DFT results

PET-OMAD-S (machine-learned potential) gives beryllium (space group P6_3/mmc) (pressure: 1.5 GPa) a bulk elastic modulus of 127 GPa. In the lab, Be (P63/mmc) at ambient pressure shows a bulk modulus of 114 GPa (isotropic).
PET-OMAD-S (machine-learned potential) predicts that ordered Mg0.25Zn0.75S (space group P-43m) has a bulk elastic modulus of 70 GPa.
PBE+D3 gives B3 aluminum phosphide a computed bandgap of 1.59 eV. Experimentally, it has a band gap of 2.45 eV (300 K).
PBEsol gives Cd2HgS3 (space group P3m1) an elastic stiffness c33 of 94.62 GPa, an elastic stiffness c44 of 14.71 GPa, a VRH Poisson's ratio of 0.373, a speed of sound (longitudinal, polycrystalline) of 3.818 km s⁻¹, a speed of sound (shear waves, polycrystal) of 1.720 km s⁻¹ and a Debye temperature from elastic wave velocities of 197.3 K.
PBE gives zinc-blende ZnSe (space group F-43m) (+1.6% biaxial strain in the (001) plane) a volume per atom of 23.9 Å^3/atom. When unstrained ZnSe (F-43m) is measured, the volume is 22.76 Å³/atom (diffraction).
PBEsol gives InB3P4 (space group P-43m) a bulk elastic modulus of 125 GPa.
PBEsol predicts that zinc-blende ZnS (space group F-43m) has an elastic stiffness c44 of 48.40 GPa, a VRH Poisson's ratio of 0.311, a speed of sound (longitudinal, polycrystalline) of 5.461 km s⁻¹, a speed of sound (shear waves, polycrystal) of 2.860 km s⁻¹ and a Debye temperature from elastic wave velocities of 355.9 K. As measured, it has a C44 of 44.6 GPa (cubic), a Poisson's ratio of 0.318 (isotropic average of measured elastic constants), a longitudinal speed of sound of 5.31 km/s (sphalerite, mean value for mineral), a transverse speed of sound of 2.78 km/s (from the shear modulus and density) and a Debye temperature of 315 K (zincblende).
r²SCAN gives RhCu (space group Pmmn) a volume per atom of 12.8 Å^3/atom.
r²SCAN gives Pd2AuAgSn (space group P3m1) a ρλ along the c-axis of 14.37 10⁻¹⁶ Ω m².
PW91 predicts that HfMoN (space group P3m1) has a volume per atom of 13.8 Å^3/atom.
SevenNet-0 (machine-learned potential) predicts that L12 Ni3Ge has a volume per atom of 11.3 Å^3/atom.
PET-OMAD-S (machine-learned potential) gives Sr5CaN2Bi2 (space group I4/mmm) a speed of sound (shear waves, polycrystal) of 2.718 km s⁻¹ and a Debye temperature from elastic wave velocities of 297.2 K.
PBEsol predicts that TiHfCN (space group P4/mmm) has a lowest optical phonon frequency at Γ (imaginary shown as negative) of 225.9 cm-1, an ab-plane electron-phonon resistivity at 300 K of 14.53 μΩ·cm, a phonon contribution to the c-axis resistivity at 300 K of 14.92 μΩ·cm, an electron-phonon coupling strength λ of 0.481 and an electronic mean free path at T = 300 K of 7.418 nm.
PBE gives In2NP (space group P-4m2) (with the lattice vectors of In2NAs) a computed bandgap of 0.00 eV.
PBEsol gives GaBAs2 (space group R3m) ((0001) biaxial strain, ε = +0.8%) a G_VRH of 63.16 GPa, an aggregate Young's modulus Y (VRH) of 152.9 GPa, an elastic stiffness c11 of 166.1 GPa, an elastic stiffness c12 of 41.55 GPa and an elastic stiffness c13 of 40.34 GPa.
PBEsol predicts that Pd (space group Fm-3m) (at 15 GPa) has a volume per atom of 13.7 Å^3/atom. Experimentally, Pd (Fm-3m) at ambient pressure has a volume of 14.71 Å³/atom (diffraction).
RPBE gives Li3Ga2 (space group R-3m) (remark: doubtful: it includes the strain energy of another functional's geometry) a formation energy of -0.30 eV/atom.
PET-MAD-S 1.6 (machine-learned potential) gives Os2Al3 (space group I4/mmm) a volume per atom of 13.7 Å^3/atom.
optB88-vdW predicts that K2NaRhF6 (space group Fm-3m) has a volume per atom of 14.6 Å^3/atom. Experiment gives it a volume of 14.62 Å³/atom (diffraction).
PBEsol gives body-centered cubic niobium (pressure: 8 GPa) a volume per atom of 16.8 Å^3/atom. In the lab, Nb (Im-3m) at ambient pressure shows a volume of 17.98 Å³/atom (diffraction).
WC predicts that antifluorite Li2Se (space group Fm-3m) (at 2 GPa) has a computed Eg (direct) of 3.479 eV.
MACE-MPA-0+D3(BJ) (machine-learned potential) gives barium sulfide (space group Fm-3m) (with the lattice vectors of SrS) a G_VRH of 31.90 GPa, an aggregate Young's modulus Y (VRH) of 85.22 GPa, an elastic stiffness c11 of 217.8 GPa, an elastic stiffness c12 of 20.95 GPa, an elastic stiffness c44 of 11.38 GPa and a VRH Poisson's ratio of 0.336.
PBEsol predicts that LiBaF3 (space group Pm-3m) (at 2 GPa) (remark: without LO-TO splitting) has a maximum zone-center phonon frequency (no LO-TO splitting) of 418 cm-1.
TPSS predicts that AgCuAl2 (space group R3m) has an average DOS within approximately ±0.2 eV of the Fermi level of 0.277 states/eV per atom and a mean carrier speed at the Fermi energy of 9.079 10⁵ m/s.
PBE predicts that CdS (space group P63mc) has a volume per atom of 25.9 Å^3/atom. Measurements on CdS (F-43m) find a volume of 24.81 Å³/atom (diffraction).
PBE predicts that BaCu2Se2 (space group I4/mmm) (-1.5% biaxial strain in the (001) plane) has a volume per atom of 21.7 Å^3/atom. Experimentally, unstrained BaCu2Se2 (I4/mmm) has a volume of 21.52 Å³/atom (diffraction).
PBEsol gives L10 PdZn an elastic stiffness c13 of 153.0 GPa, an elastic stiffness c33 of 190.4 GPa, an elastic stiffness c44 of 92.25 GPa, a VRH Poisson's ratio of 0.344, a speed of sound (longitudinal, polycrystalline) of 4.864 km s⁻¹ and a speed of sound (shear waves, polycrystal) of 2.369 km s⁻¹.
PBEsol predicts that Ti3Pt (space group Pm-3n) (remark: without LO-TO splitting) has a maximum zone-center phonon frequency (no LO-TO splitting) of 315 cm-1.
LDA predicts that ScInN2 (space group P3m1) has a volume per atom of 14.5 Å^3/atom.
LDA predicts that body-centered cubic vanadium (pressure: 12 GPa) has an elastic stiffness c44 of 7.31 GPa, a VRH Poisson's ratio of 0.451, a speed of sound (longitudinal, polycrystalline) of 6.347 km s⁻¹, a speed of sound (shear waves, polycrystal) of 1.891 km s⁻¹ and a Debye temperature from elastic wave velocities of 281.1 K. In the lab, V (Im-3m) at ambient pressure shows a longitudinal speed of sound of 6023 m/s, or 6.023 km/s (293 K), a transverse speed of sound of 2.78 km/s (polycrystal, 293 K) and a Debye temperature of 380 K (calorimetric, low-temperature limit). In the lab, V (bcc, Im-3m) at ambient pressure shows a C44 of 43 GPa (single crystal, 300 K, adiabatic) and a Poisson's ratio of 0.361 (polycrystal).
PBEsol predicts that ordered Mg0.5Zn0.5O (space group R-3m) has an effective mass of electrons of 0.27 mₑ.
r²SCAN gives fcc copper an average DOS within approximately ±0.2 eV of the Fermi level of 0.286 states/eV per atom, a mean carrier speed at the Fermi energy of 11.41 10⁵ m/s, a G_VRH of 57.54 GPa, an aggregate Young's modulus Y (VRH) of 154.4 GPa, an elastic stiffness c11 of 200.8 GPa and an elastic stiffness c12 of 143.5 GPa. In the lab, Cu (Fm-3m) shows a shear modulus of 48 GPa (polycrystal, 293 K), a Young's modulus of 120 GPa (hard drawn), a C11 of 168.4 GPa (fcc) and a C12 of 124.9 GPa (0 K, adiabatic).